First-principles data

Crystal  Symmetry  System  Method  net spin moment [μB/atom]  measured
FeCoNi2  Pmma  -  PBEsol  1.4  -
FeSnAs2O8  C2/m  -  r2SCAN  0.3  -
CoGa  Pm-3m  constrained to the CoFe lattice  optB86b-vdW  0.0  -
Sr2VSnS6  P-3m1  -  PBEsol  0.1  -
L12 Pd3Fe  -  -  rSCAN  1.1  net moment = 1.1 μB/atom (reduced to 0 K, by magnetic induction measurements)
Fe2VAs3O12  Cmm2  -  PBE+U  0.1  -
Cs2FeGaS4  C2  ε_biax = +3% in the (001) plane  r2SCAN  0.0  -
SrFeSnBi  I4/mmm  -  PBE  0.0  -
rutile CrO2  P42/mnm  -1.6% biaxial strain in the (110) plane  PBE  0.7  unstrained CrO2 (rutile, P42/mnm): saturation moment per atom = 0.67 μB (0 K)
MnNiP  P-62m  -  r2SCAN  1.0  -
YHgCr3O8  P63mc  -  r2SCAN  0.5  -
Ca3InCoO6  R-3c  -  PBE+U  0.0  -
Sr2ZrRuO6  I4/m  -  optB88-vdW  0.2  -
Hf2TiVO8  Cm  under uniaxial strain of -0.75% in the [001] direction  r2SCAN  0.1  -
MnCo  P4/mmm  -  PBE  0.0  -
Co7Cu  C2/m  under uniaxial strain of -0.5% in the [001] direction  PBEsol  1.4  -